crystal, symmetry, case, method, remark, result, expt.
MgCu2SnTe4, #121, "Bi dopant on a Sn site (BiSn), 1-in-4 replacement", r2SCAN, -, lattice constant a 6.242 Å; lattice constant c 12.45 Å; mean distance from the doped site to its 4 nearest neighbours 2.971 Å; change in volume per atom 1.099 %, -
KOsOCl4, -, atomically thin sheet, r2SCAN, -, lattice constant a 3.691 Å; lattice constant b 7.281 Å; height between the outermost atoms 3.321 Å, -
Fe3As, #223, "Al dopant on an As site (AlAs), 1-in-8 replacement", PBEsol, -, lattice constant a 4.537 Å; mean distance from the doped site to its 12 nearest neighbours 2.535 Å; change in volume per atom -0.212 %, -
Ga4PSb3, #160, "In dopant on a Ga site (InGa) (site 1 of 4), 1-in-16 replacement", r2SCAN, -, lattice constant a 4.244 Å; lattice constant c 41.58 Å; mean distance from the doped site to its 4 nearest neighbours 2.682 Å; change in volume per atom 1.462 %, -
Mn6CN2, #162, "Cl dopant on a N site (ClN), 1-in-6 replacement", r2SCAN, -, lattice constant a 5.020 Å; lattice constant c 4.554 Å; mean distance from the doped site to its 6 nearest neighbours 2.353 Å; change in volume per atom 9.775 %, -
LaMoO4, C2/c, -, r2SCAN, -, lattice constant a 7.206 Å; lattice constant b 11.57 Å; lattice constant c 5.152 Å; density 6.014 g/cm³; mean distance to the nearest neighbour 1.958 Å; β of the conventional cell 129.8 °, -
Mg3Sc2Au2Zn, #115, "Ga dopant on a Zn site (GaZn), 1-in-4 replacement", r2SCAN, -, lattice constant a 4.701 Å; lattice constant c 6.733 Å; mean distance from the doped site to its 8 nearest neighbours 2.853 Å; change in volume per atom 0.182 %, -
monoclinic cesium tetraiodocadmate, #11, -, r2SCAN, -, lattice constant a 8.052 Å; lattice constant b 8.472 Å; lattice constant c 11.07 Å, "a = 7.827, b = 8.397, c = 11.05 Å (diffraction, on the paper's own axes)"
CrMnAl2, #99, -, r2SCAN, -, lattice constant a 2.911 Å; lattice constant c 5.854 Å; density 5.384 g/cm³; mean distance to the nearest neighbour 2.464 Å; shortest distance between two atoms 2.434 Å, -
V2MnBr6, #12, -, r2SCAN+rVV10, not the ground state, lattice constant a 14.00 Å; lattice constant b 3.812 Å; lattice constant c 9.036 Å; density 4.538 g/cm³; mean distance to the nearest neighbour 2.643 Å; β of the conventional cell 105.0 °, -
MgGaAlSe3Te, #1, -, r2SCAN, -, lattice constant a 5.835 Å; lattice constant b 5.948 Å; lattice constant c 6.806 Å, -
Fe6Pt2PdNi, #99, "Ru dopant on a Fe site (RuFe) (site 1 of 6), doped with 4.17% ruthenium", PBEsol, -, lattice constant a 2.676 Å; lattice constant c 17.48 Å; mean distance from the doped site to its 12 nearest neighbours 2.606 Å; change in volume per atom 0.442 %, -
CuCNS, P63mc, "Se substituting for N, 1 in 8", r2SCAN, -, lattice constant a 3.794 Å; lattice constant c 11.11 Å; mean distance from the doped site to its nearest neighbour 1.706 Å; change in volume per atom 2.168 %, -
chalcopyrite copper gallium sulfide, #122, "C dopant on a Ga site (CGa), doped with 25% carbon", r2SCAN, -, lattice constant a 5.255 Å; lattice constant c 10.31 Å; mean distance from the doped site to its 4 nearest neighbours 2.066 Å; change in volume per atom -4.425 %, -
V2Rh2In, #139, -, r2SCAN, -, lattice constant a 2.960 Å; lattice constant c 16.85 Å; density 9.504 g/cm³; mean distance to the nearest neighbour 2.610 Å; mean distance from V to its 8 nearest neighbours 2.569 Å, -
MgTiGa2, #123, -, r2SCAN, -, lattice constant a 4.080 Å; lattice constant c 3.887 Å, -
SnPtS2Se2, #5, -, r2SCAN, -, lattice constant a 8.348 Å; lattice constant b 8.743 Å; lattice constant c 4.997 Å, -
Ca3Ir2Zn3, Cmcm, -, r2SCAN, -, lattice constant a 4.318 Å; lattice constant b 10.34 Å; lattice constant c 15.24 Å; density 6.842 g/cm³; mean distance to the nearest neighbour 2.674 Å; shortest distance between two atoms 2.457 Å, -
Y2Pt, #62, -, r2SCAN, -, lattice constant a 7.151 Å; lattice constant b 4.792 Å; lattice constant c 8.816 Å, -
CsSiP2O7F, #4, "Ge dopant on a P site (GeP) (site 2 of 2), 1-in-8 replacement", HSE06, -, lattice constant a 4.618 Å; lattice constant b 8.116 Å; lattice constant c 9.763 Å; mean distance from the doped site to its 4 nearest neighbours 1.744 Å; change in volume per atom 1.369 %, -
ScAuCuGa, #216, -, r2SCAN, -, lattice constant a 6.367 Å, -
TiCo5, #65, -, r2SCAN, doubtful, lattice constant a 3.491 Å; lattice constant b 10.98 Å; lattice constant c 3.571 Å; density 8.306 g/cm³; mean distance to the nearest neighbour 2.443 Å; shortest distance between two atoms 2.415 Å, -
thallium lead iodide, #63, "Ga dopant on a Pb site (GaPb), 1-in-6 replacement", r2SCAN, -, lattice constant a 4.630 Å; lattice constant b 15.20 Å; lattice constant c 11.78 Å; mean distance from the doped site to its 6 nearest neighbours 3.028 Å; change in volume per atom -2.271 %, -
CaHf4S8, #166, "Mo dopant on a Hf site (MoHf) (site 1 of 2), 1-in-8 replacement", PBEsol, -, lattice constant a 7.052 Å; lattice constant c 19.82 Å; mean distance from the doped site to its 6 nearest neighbours 2.465 Å; change in volume per atom -1.905 %, -